Experiment gives the (110) surface of InP (F-43m) an electron affinity of 4.4 eV ((110) face, derived from the photoelectric threshold). mBEEF gives the (110) InP surface (slab thickness = 14.5 Å) a CBM depth below vacuum of 4.13 eV. r2SCAN+D3(BJ) predicts that Cd2HgTe3 (space group Cc, monoclinic) has a calculated band-gap energy of 0.64 eV. r2SCAN predicts that the V_P× defect (next to 4 Ga) in Ga7AlN6P2 (space group P3m1, trigonal) (48-atom supercell) has an average DOS within approximately ±0.4 eV of the Fermi level of 0.083 states/eV per atom. SevenNet-0 (machine-learned potential) predicts that Co5Ag3 (space group Imm2, orthorhombic) has a lowest zone-centre optic mode frequency (negative when imaginary) of 48.50 1/cm. vdW-DF3-opt1 predicts that a (111) film of K2TcCl6 (about 11 Å thick, with Rb for the outermost K) has an average DOS within approximately ±0.2 eV of the Fermi level of 1.282 states/eV per atom. optB88-vdW gives Ca6Sc2N2Bi3Sb (space group C2, monoclinic) (remark: doubtful: it includes the strain energy of another functional's geometry) a ΔE_mix vs. Immm Ca3ScNSb2 and Immm Ca3ScNBi2 of 0.873 meV per atom. HSE06 predicts that the (10-10) IrCu3 surface (space group P63/mmc, hexagonal) (slab thickness = 13.4 Å) has an average DOS within approximately ±0.2 eV of the Fermi level of 0.518 states/eV per atom. r2SCAN gives the (100) KNaSmNbO5 surface (space group P4/nmm, tetragonal) (slab thickness = 5.6 Å) (remark: doubtful: it includes the strain energy of another functional's geometry) a specific surface energy of 0.78 J/m2. LDA gives a (11-20)-oriented slab of KZnP (approximately 8 Å thick) an ionization potential of 3.96 eV. AM05 predicts that a neutral Mg vacancy in MgHgTe2 (space group P-4m2) (32-atom cell, from the pure elements) (remark: doubtful: it includes the strain energy of another functional's geometry) has an energy of formation of 3.14 eV. PBEsol predicts that double perovskite La2CoPtO6 has a closest atom–atom distance of 1.975 Å. HSE06 predicts that the (001) Pd8InSn2 surface (space group Immm, orthorhombic) (slab thickness = 12.1 Å) has a calculated band-gap energy of 0.00 eV. r2SCAN predicts that the Na_Sb defect in Cu3SbSe4 (space group I-42m, tetragonal) (1 in every 4 substituted) has an average DOS within approximately ±0.4 eV of the Fermi level of 0.516 states/eV per atom. r2SCAN+SOC gives RuIr2Si2 (space group P-3m1, trigonal) a calculated band-gap energy of 0.00 eV. TASK gives a sheet of GaSF (space group P3m1) (2 layers) a calculated minimum direct band gap of 1.605 eV. r2SCAN predicts that the Cd_Ge defect in Hf4Co7Ge6 (space group Im-3m, cubic) (x_Cd = 8.33%) has a length of lattice vector a of 7.808 Å, a ⟨d⟩ from the doped site to its 5 NNs of 2.612 Å and a volumetric strain based on volume per atom of 1.131 %. HISS predicts that the (110) RhCo surface (space group P4/mmm, tetragonal) (slab thickness = 9.2 Å) (remark: doubtful: the run may have ended in a false, metastable or unconverged electronic or spin state) has a WF of 4.09 eV. As measured, CuInS2 (I-42d) has an ionisation energy of 5.05 eV. r2SCAN+D3(BJ) gives the (110) CuInS2 surface (space group Pnma, orthorhombic) (slab thickness = 9.2 Å) an ionization potential of 5.69 eV. When CsOsNO3 (Pnma) is measured, the volume is 20.53 Å³/atom (diffraction). r2SCAN predicts that CsOsNO3 (space group Pnma, orthorhombic) has a mean atomic volume of 20.6 Å^3/atom. HISS gives Ba4CaAg (space group P4/mmm, tetragonal) an average DOS within approximately ±0.2 eV of the Fermi level of 1.027 states/eV per atom. HSE06 predicts that the (110) Sc3Co2Pd surface (space group P4/mmm, tetragonal) (slab thickness = 8.9 Å) has a total magnetic moment per atom of 0.18 Bohr magnetons per atom. rVV10 predicts that HfTiSe3Te (space group Pm, monoclinic) has an average DOS within approximately ±0.2 eV of the Fermi level of 0.285 states/eV per atom. HSE06 predicts that the (010) TiIr surface (space group Cmcm, orthorhombic) (slab thickness = 4.1 Å) (remark: doubtful: the cells may differ in a second way, such as a distortion that only some of them made, so their differences needn't come from the stated change) has an average DOS within approximately ±0.4 eV of the Fermi level of 0.671 states/eV per atom. PBEsol gives Pt3Cu7 (space group C2/m, monoclinic) a lowest zone-centre optic mode frequency (negative when imaginary) of 69.73 1/cm.